Computed values

[DFT-LDA] monoclinic HfS3 (P2_1/m), isolated sheet, number of layers: 3: calculated Eg = 0.88 eV; vs experiment: bulk HfS3 (ZrSe3 type, P21/m): optical gap = 2.8 eV (optical absorption)
[HSE06@PBE] orthorhombic GeS (Pnma), isolated sheet, number of layers: 2: calculated Eg = 1.95 eV; vs experiment: GeS (Pnma): band gap = 1.6 eV (nanostructure, 60 layers, absorption edge)